Calculated properties

crystal & symmetry & system & expt. & theory & remark & result \\
\hline
SnCd₂GeAs₄ & I4̄2m, no. 121 & - & - & PET-MAD-S 1.6 (machine-learned potential) & - & G_Hill 26.59 GPa; isotropic Young's modulus in the Voigt–Reuss–Hill (VRH) scheme 69.07 GPa; elastic tensor component C11 78.16 GPa; elastic tensor component C12 45.28 GPa; elastic tensor component C13 45.87 GPa; elastic tensor component C33 85.44 GPa \\
VAgLiKTe₄ & I4̄, no. 82 & - & - & HSE06 hybrid DFT & - & theoretical direct gap Eg,dir 0.670 eV; hole effective mass (harmonic mean over directions) 0.379 mₑ \\
AlCu₂Ti & P2/m, no. 10 & - & - & GGA-PBEsol & - & near-Fermi-level density of states (DOS, window half-width ≈ 0.2 eV) 0.850 states/eV per atom; average Fermi velocity 3.151 10⁵ m/s; isotropically averaged Drude plasma energy 4.606 eV; direction-averaged resistivity scaling figure of merit (ρ0λ) 9.018 10⁻¹⁶ Ω m² \\
SnPb₃O₆ & R3̄, no. 148 & ε_[112̄0] = -1%, uniaxial & - & GGA-PBEsol & - & frequency of the lowest Γ-point optical mode (negative values denote imaginary frequencies) 64.64 cm-1; mean clamped-ion dielectric constant 7.542; long-wavelength index of refraction (isotropic average) 2.746 \\
AlInMgO₄ & R3m, no. 160 & ε_[0001] = +3%, uniaxial & - & r2SCAN meta-GGA & - & volume 11.3 Å³/atom \\
TiRu7 & Fm-3m & - & - & GGA-PBEsol & - & G_Hill 163.3 GPa; isotropic Young's modulus in the Voigt–Reuss–Hill (VRH) scheme 416.6 GPa; elastic tensor component C11 456.1 GPa; elastic tensor component C12 235.7 GPa; elastic tensor component C44 212.6 GPa; Hill-averaged Poisson ratio 0.275 \\
InZnSr₄ & P4/mmm, no. 123 & ε_[001] = +1.2%, uniaxial & - & HSE06 hybrid DFT & - & volume 40.3 Å³/atom \\
Ni₂Co₂AgNb & Imm2, no. 44 & - & - & r2SCAN meta-GGA & doubtful & bulk modulus 191 GPa \\
gallium germanium telluride & C2/m, no. 12 & - & GaGeTe (alpha, trigonal layered, R-3m): highest zone-centre phonon 296 cm⁻¹ (300 K, Raman scattering) & rVV10 & doubtful: it relaxed to a cell whose proportions differ from the given one's by over 8%; without LO-TO splitting & ω_max(Γ) 270 cm-1 \\
AlGa₂In₂Sb₅ & I4̄m2, no. 119 & - & - & PET-OMAD-S (machine-learned potential) & without LO-TO splitting & ω_max(Γ) 312 cm-1 \\
WSr₂O₅ & C2/c, no. 15 & (001)-plane biaxial strain: +1.2% & - & r2SCAN meta-GGA & - & volume 14.9 Å³/atom \\
Ti₂HfO & Cmmm, no. 65 & - & - & DFT-LDA & - & volume 13.7 Å³/atom \\
RhIrBaC₂ & I4̄m2, no. 119 & - & - & GGA-PBEsol & - & frequency of the lowest Γ-point optical mode (negative values denote imaginary frequencies) 54.56 cm-1; basal-plane ρe-ph at 300 K 28.96 μΩ-cm; ρph(300 K) along c 23.90 μΩ-cm; dimensionless electron–phonon coupling λel-ph 0.262; mean free path of electrons at 300 K 10.81 nm \\
Al₅InSb₆ & P3m1, no. 156 & - & - & r2SCAN meta-GGA & without LO-TO splitting & ω_max(Γ) 329 cm-1 \\
CsSnTeS2 & P1 & - & - & GGA-PBEsol & - & bulk modulus 14 GPa \\
Nb2N & R-3m & - & - & r2SCAN meta-GGA & - & ρλ figure of merit for basal-plane transport 10.23 10⁻¹⁶ Ω m²; ρ0λ along c 7.389 10⁻¹⁶ Ω m² \\
CaIn2O4 & Fd-3m & - & - & DFT-LDA & doubtful: it includes the strain energy of another functional's geometry & enthalpy of formation -2.30 eV atom⁻¹ \\
Al₄InCuY & P4/mmm, no. 123 & - & - & r2SCAN+SOC & - & enthalpy of formation -0.27 eV atom⁻¹ \\
SnGa₂MgN₄ & Pmm2, no. 25 & - & - & TASK & - & theoretical direct gap Eg,dir 1.464 eV \\
SnGdN & P4/nmm, no. 129 & 1 GPa & - & GGA-PBEsol & - & volume 20.8 Å³/atom \\
BiLaCs₂S₄ & P2/m, no. 10 & - & - & PBEsol+D3(BJ) & - & volume 29.4 Å³/atom \\
Ca2In2S5 & P-3m1 & -1.6% biaxial strain in the (0001) plane & - & HSE06+D3 & - & volume 24.7 Å³/atom \\
ScPtRhZn & I-4m2 & - & - & r2SCAN meta-GGA & - & ρ 11.17 g/cm3; mean nearest-neighbor separation 2.702 angstrom; a-axis length 4.419 angstrom; cell length c 6.219 angstrom; Rh-site bond length averaged over the 12 nearest neighbours 2.840 angstrom \\
SnSr₂ & Fm3̄m, no. 225 & - & SnSr2 (Pnma): volume 37.95 Å³/atom (diffraction) & PET-OMAD-S (machine-learned potential) & - & volume 41.2 Å³/atom \\